First-principles data

formula  symmetry  case  expt.  method  remark  result
rock-salt RbCl  Fm-3m  -  longitudinal speed of sound 3.093 km/s (NaCl structure, polycrystal, derived from elastic constants and density, VRH average), transverse speed of sound 1.662 km/s (rock salt, 300 K, Hill average from single-crystal stiffnesses, ultrasonic pulse), Debye temperature 169 K (from elastic constants at 4.2 K)  r2SCAN+D4  -  longitudinal wave velocity v_l 3.20 km/s; transverse speed of sound 1.74 km/s; Debye temperature 166 K
CaFeSi₂O₆ hedenbergite  -  -  -  BEEF-vdW  -  theoretical minimum vertical gap between the valence and conduction bands 0.16 eV
BaV₂O₆·H₂O  P2₁2₁2₁  -  -  r2SCAN+D4  -  ΔE_f -2.43 eV atom⁻¹
osmium diselenide  Pa3̄  -  a = 5.945 Å (pyrite type)  r2SCAN  -  lattice constant a 5.976 Å
CsCdAuS₂  Cmme  on the r2SCAN+rVV10 structure  -  r2SCANh  -  theoretical minimum vertical gap between the valence and conduction bands 3.38 eV
rhombohedral bismuth iodide  -  -  smallest direct gap 1.96 eV (single crystal, spectroscopic ellipsometry)  r2SCANh  -  theoretical minimum vertical gap between the valence and conduction bands 3.33 eV
sillenite bismuth silicon oxide  -  -  -  r2SCAN+rVV10, corrected for spin-orbit coupling  -  theoretical minimum vertical gap between the valence and conduction bands 2.76 eV
CeCoIn₅  P4/mmm  -  a = 4.601, c = 7.54 Å (tetragonal)  revTPSS  -  lattice constant a 4.547 Å; length of lattice vector c 7.419 Å
Zn2Mo3O8  P63mc  -  a = 5.773, c = 9.912 Å (18 K, diffraction)  LDA  -  lattice constant a 5.701 Å; length of lattice vector c 9.770 Å
KYbSiS₄  P2₁  -  -  r2SCAN0  -  Yb spin moment 0.99 Bohr magnetons
HoIr  Pm-3m  -  -  HSE06+D3  4f moments left out  Ir spin moment 0.26 Bohr magnetons
orthorhombic silicon phosphide  Cmc2₁  on the r2SCAN+rVV10 structure  formation enthalpy -15 kcal/mol  RPA  -  ΔE_f -0.18 eV atom⁻¹
B2 TiFe  -  -  a = 2.976 Å  r2SCAN0  -  lattice constant a 3.100 Å
B2 MgAg  Pm-3m  -  formation enthalpy -37.6 kJ/mol, or -0.195 eV/atom (B2)  r2SCAN+D3  -  ΔE_f -0.22 eV atom⁻¹
chalcopyrite copper aluminum sulfide  -  -  bulk modulus 94 GPa (chalcopyrite)  revPBE  -  K_0 74 GPa
zinc-blende InP  F-43m  -  a = 5.869 Å (zincblende, table headed low temperature)  r2SCAN+D4  -  lattice constant a 5.888 Å